Calculated properties

Calculations on WSSe (P-6m2) (+1.5% biaxial strain in the (0001) plane) with PET-OMat-S+D3(BJ) (machine-learned potential) yield an average volume per atom of 19.2 Å^3/atom.

Calculations on Ni4AgCuSn2 (#123) with GGA-PBEsol yield an average volume per atom of 13.5 Å^3/atom.

Calculations on Ta4Mn2B (Fd-3m) with GGA-PBE yield an average volume per atom of 14.7 Å^3/atom.

With GGA-PBEsol, we obtain for NaLiY2S4 (#1) (P1 order) (remark: doubtful: it relaxed to a cell whose proportions differ from the given one's by over 8%) an average volume per atom of 20.7 Å^3/atom.

Calculations on GeSnSSe (#160) (-2% biaxial strain in the (0001) plane) with LDA yield an average volume per atom of 22.0 Å^3/atom.

With GGA-PBE, we obtain for CsBiO2 (#15) an average volume per atom of 26.3 Å^3/atom.

With MACE-MPA-0 (machine-learned potential), we obtain for CuMnP (#189) (remark: doubtful: it relaxed to a cell whose proportions differ from the given one's by over 8%) an average volume per atom of 12.6 Å^3/atom.

Calculations on rosiaite-type calcium metaantimonate with GGA-PBEsol yield an average volume per atom of 13.4 Å^3/atom. Experimentally, it has a volume of 13.27 Å³/atom (294 K, diffraction).

Calculations on YbSi (#63) (+2% biaxial strain in the (100) plane) with GGA-PBE yield an average volume per atom of 23.9 Å^3/atom.

With PET-OMat-S (machine-learned potential), we obtain for CdMnTe2 (#8) (+0.75% uniaxial strain along [010]) an average volume per atom of 34.2 Å^3/atom.

With GGA-PBEsol, we obtain for TaNbAs2P2 (Cm) an average volume per atom of 16.7 Å^3/atom.

With GGA-PBEsol, we obtain for Y2In3AlN6 (Cm) an average volume per atom of 12.6 Å^3/atom.